Computed values

Mg$_4$ZrNb$_3$N$_8$ [R$\bar{3}$m], neutral vacant Mg site (site 1 of 2), 32-atom simulation cell by optB86b-vdW (remark: doubtful: the average over energy may be far from the value at the Fermi level itself, and can even change the other way) => N(E) within ~0.4 eV of E$_F$ 0.242 states/eV per atom
Pd$_6$SnTe$_2$ [Cm], Ti dopant on a Sn site, substitution level 1/4 by r²SCAN => cell parameter a 5.720 Å, cell length b 5.720 Å, c lattice constant 10.74 Å, average bond length at the dopant site (12 nearest neighbors) 2.772 Å, ΔV/V (per-atom volumes) -0.829 %
PtAuAg$_2$ [R$\bar{3}$m] by GGA-PBEsol => calculated energy gap 0.00 eV
Ir$_3$RhP$_8$ [P1] by v2-sregTM => electron effective mass m* 1.06 m_e
WSe2 [P-6m2] by HSE => calculated widest band gap in the vicinity of the Fermi level 1.597 eV, calculated energy separation between the highest filled and lowest empty states 1.597 eV [experimental value: WSe2 (P-6m2): optical gap = 1.46 eV (film, 3 layers, photoluminescence)]
Sn$_4$Ge$_2$S$_3$Te$_3$ [Pm] by HSE => calculated widest band gap in the vicinity of the Fermi level 0.361 eV, calculated energy separation between the highest filled and lowest empty states 0.361 eV
BaCu$_2$Ga$_5$ [Immm], (010) facet, 17.7 Å slab by optPBE-vdW => E$_{vac}$ − E$_F$ 4.08 eV
Ta2RuAl3 [P63/mmc], neutral Ta-on-Ru antisite, 36-atom cell, from the pure elements by HSE (remark: doubtful: it includes the strain energy of another functional's geometry) => formation energy 2.10 eV
Rh$_2$CoAl [Fm$\bar{3}$m] by GGA-PBEsol => bulk modulus B 225 GPa
InSb$_3$STe$_5$ [Cm], 2D sheet, 1L nanosheet by vdW-DF3-opt2 (remark: doubtful) => conduction band minimum below the vacuum level 4.89 eV
HP-Bi$_2$O$_3$ [P31c], Ge dopant on a Bi site (3-fold site), substitution level 1/16 by N12 => total spin magnetic moment of the cell 1.003 μB, largest atomic spin magnetic moment 0.271 μB
Sr$_4$RhAg [C2/c], (010) facet, 14.4 Å slab by GGA-PBEsol => N(E) within ~0.2 eV of E$_F$ 0.679 states/eV per atom
LaNiO$_3$ [C2/c] by r²SCAN (remark: doubtful) => calculated energy gap 0.00 eV [experimental value: LaNiO3 (phase not stated): band gap = 0 eV (metallic, no gap)]
ZnVAlO$_4$ [Imma], neutral vanadium-on-Al antisite, 28-atom simulation cell by PBEsol+DMFT => maximum dynamically screened moment of a d shell in the paramagnetic state 1.942 μB, max. d-shell μ$_{inst}$ 2.151 μB
PrMnSi [P4/nmm], (100) surface, 3.9 Å film by GGA-PBEsol => E$_{vac}$ − E$_F$ 3.03 eV
Ni3Sn [P63/mmc] by optB88-vdW => N(E) within ~0.4 eV of E$_F$ 0.916 states/eV per atom
Pt$_3$Ni$_4$ [Immm] by GGA-PBEsol => N(E) within ~0.2 eV of E$_F$ 1.450 states/eV per atom, spin polarisation near the Fermi level -57.55 %, VRH shear modulus G 103.4 GPa, Young's modulus (Voigt–Reuss–Hill average) 272.6 GPa, largest atomic spin magnetic moment 0.727 μB, Poisson's ratio (Voigt–Reuss–Hill average) 0.318
Ag$_2$CdSiSSe$_3$ [Cm], (010) facet, 8.2 Å slab by HISS => calculated energy gap 2.51 eV
TiCuGeSi [P4/nmm], (101) surface, 10.0 Å film by r²SCAN => mean nearest-neighbour distance 2.480 Å, film thickness measured between the outermost atomic centers 9.948 Å, minimum nearest-neighbour distance 2.358 Å
Ti$_4$TaV$_3$C$_4$ [R3m], Mg dopant on a Ti site (site 2 of 2), substitution level 1/8 by PBEsol+DMFT => maximum dynamically screened moment of a d shell in the paramagnetic state 0.211 μB, max. d-shell μ$_{inst}$ 1.806 μB
fluorite-type PtSn$_2$, Co dopant on a Pt site, substitution level 1/8 by vdW-DF3-opt1 (remark: doubtful) => N(E) within ~0.4 eV of E$_F$ 0.353 states/eV per atom
W$_2$MoN$_3$ [P$\bar{6}$m2], B dopant on a N site (next to 6 W), substitution level 1/12 by rVV10 (remark: doubtful: it includes the strain energy of another functional's geometry) => substitutional energy -1.28 eV
SrNi$_2$Si$_2$ [I4/mmm], neutral Si-on-Ni antisite, 25-atom host supercell, chemical potentials taken from the elemental phases by r²SCAN => formation energy 0.69 eV
Ba4Sn3O10 [I4/mmm], Ta substituting for Sn (site 2 of 2), 1 in 6 by GAM => calculated widest band gap in the vicinity of the Fermi level 1.652 eV, calculated energy separation between the highest filled and lowest empty states 0.000 eV
HfTi$_2$N$_3$ [P$\bar{1}$], neutral H interstitial defect, 24-atom simulation cell by r²SCAN+SOC => N(E) within ~0.4 eV of E$_F$ 0.384 states/eV per atom
Mg3BN3 [P4/mmm], Pb substituting for B, 1 in 8 by GGA-PBEsol => substitutional energy 6.70 eV
Ni$_5$Ga$_6$ [Immm] by GGA-PBEsol (remark: without LO-TO splitting) => ω$_{max}$(Γ) 256 cm^-1
orthorhombic AgInSe$_2$, (010) facet, 4.3 Å slab by HSE => ionization potential 6.18 eV
Au$_4$Hf$_2$ZrSn$_4$ [I$\bar{4}$2m] by DD-PBE0 => calculated widest band gap in the vicinity of the Fermi level 0.550 eV, calculated energy separation between the highest filled and lowest empty states 0.550 eV
ZrSnO$_4$ [I$\bar{4}$m2] by HSE => cell parameter a 3.958 Å, c lattice constant 10.70 Å, calculated density 5.429 g/cc, mean nearest-neighbour distance 2.053 Å, minimum nearest-neighbour distance 2.044 Å
zinc-blende MgSe [F-43m] by r²SCAN => bulk modulus B 50 GPa [experimental value: MgSe (Fm-3m): bulk modulus = 62.8 GPa (powder, energy-dispersive X-ray diffraction under pressure)]
Hf$_2$ZrNbN$_4$ [P$\bar{6}$m2] by HSE => calculated energy gap 0.00 eV